[PBE+D3(BJ)] monoclinic ZrHfS3Te (space group Cm, monoclinic): lattice constant a = 13.81 Å, lattice constant b = 3.677 Å, lattice constant c = 6.363 Å, density = 5.705 g/cm³, mean distance to the nearest neighbour = 2.587 Å, β of the conventional cell = 117.2 °
[GGA-PBEsol] tetragonal titanium mononitride (space group I4/mmm, tetragonal), Cl_N, biaxial ε∥ = -1% on (001), doping level 1/16: lattice constant a = 2.945 Å, lattice constant c = 4.299 Å, mean distance from the doped site to its 6 nearest neighbours = 2.326 Å, change in volume per atom = 1.879 %
[GGA-PBE] orthorhombic MoW2Si6 (space group Fmmm, orthorhombic): lattice constant a = 4.563 Å, lattice constant b = 7.869 Å, lattice constant c = 13.69 Å, density = 8.545 g/cm³, mean distance to the nearest neighbour = 2.607 Å, shortest distance between two atoms = 2.599 Å
[GGA-PBE] rock-salt PbTe (space group Fm-3m), Cu substituting for Pb, 1 in 16: lattice constant a = 6.548 Å, mean distance from the doped site to its 6 nearest neighbours = 3.051 Å, change in volume per atom = -0.960 %
[PBE+D3(BJ)] orthorhombic chromium(VI) oxide (space group Ama2, orthorhombic): lattice constant a = 5.749 Å, lattice constant b = 8.478 Å, lattice constant c = 4.782 Å; vs expt.: a = 5.743, b = 8.557, c = 4.789 Å (diffraction, on the paper's own axes)
[GGA-PBE] trigonal ZnCdMg2Te4 (space group P3m1, trigonal): lattice constant a = 4.556 Å, lattice constant c = 15.00 Å
[rev-vdW-DF2] α-SnSe (space group Pnma): lattice constant a = 11.72 Å, lattice constant b = 4.209 Å, lattice constant c = 4.439 Å, density = 5.999 g/cm³, mean distance to the nearest neighbour = 2.777 Å, mean spacing of the layers = 5.858 Å; vs expt.: a = 11.5, b = 4.1, c = 4.4 Å (orthorhombic, Pnma setting, powder X-ray diffraction, on the paper's own axes), density = 6.18 g/cm³ (theoretical (fully dense) density)
[GGA-PBE] rhombohedral In2Sc2YN5 (space group R3m, rhombohedral): lattice constant a = 3.329 Å, lattice constant c = 39.90 Å
[GGA-PBEsol] orthorhombic ordered W0.5Mo0.5 (space group Cmme, orthorhombic): lattice constant a = 3.139 Å, lattice constant b = 4.445 Å, lattice constant c = 8.895 Å
[GGA-PBE] Cd2ZnSeSTe (space group Pmm2): lattice constant a = 4.284 Å, lattice constant b = 4.333 Å, lattice constant c = 18.33 Å
[PBE+D3(BJ)] MoWS2Te2 (space group P3m1): lattice constant a = 3.318 Å, lattice constant c = 12.80 Å
[r²SCAN] rhombohedral MoWTiC2 (space group R3m, rhombohedral): lattice constant a = 3.024 Å, lattice constant c = 22.12 Å